Calculated properties

WC predicts that Pb2SSe in P4/mmm has a volume per atom of 27.5 Å³ per atom. PBE+D3(BJ) predicts that TaW3S8 in P-6m2 has a volume per atom of 17.7 Å³ per atom. SevenNet-l3i5 (machine-learned potential) gives Ni2Al5 in P6_3/mmc a volume per atom of 14.2 Å³ per atom. PET-MAD-S 1.6 (machine-learned potential) gives ZrP2S6 in Fdd2 (-2.4% (100) biaxial strain) a volume per atom of 27.3 Å³ per atom. PBE+rVV10L predicts that PbAs2O2Te2 in R-3m has a volume per atom of 21.2 Å³ per atom. DFT (PBEsol) gives vanadium(IV) oxide in Fd-3m (remark: doubtful) a volume per atom of 10.8 Å³ per atom. When VO2 (P21/c) is measured, the volume is 9.79 Å³/atom (diffraction). PET-MAD-S 1.6 (machine-learned potential) predicts that SbTe3 in R3m (P = 8 GPa) (remark: doubtful: it relaxed to a cell whose proportions differ from the given one's by over 8%) has a volume per atom of 27.4 Å³ per atom. DFT (PBEsol) predicts that ZrMoPt4Si6 in Pm (-1.5% uniaxial strain parallel to [001]) has a volume per atom of 15.1 Å³ per atom. PBE+D3(BJ) gives RePtS4 in P2/m a volume per atom of 17.4 Å³ per atom. DFT (PBEsol) predicts that Mg3STe2 in P3m1 has a volume per atom of 29.4 Å³ per atom. CHGNet 0.3.0 (machine-learned potential) gives Rb4KNaAu2O2 in P4/mmm (-1.5% (001) biaxial strain) a volume per atom of 31.0 Å³ per atom. PET-OMAD-S (machine-learned potential) gives Cd2HgS2Se in P3m1 a volume per atom of 26.0 Å³ per atom.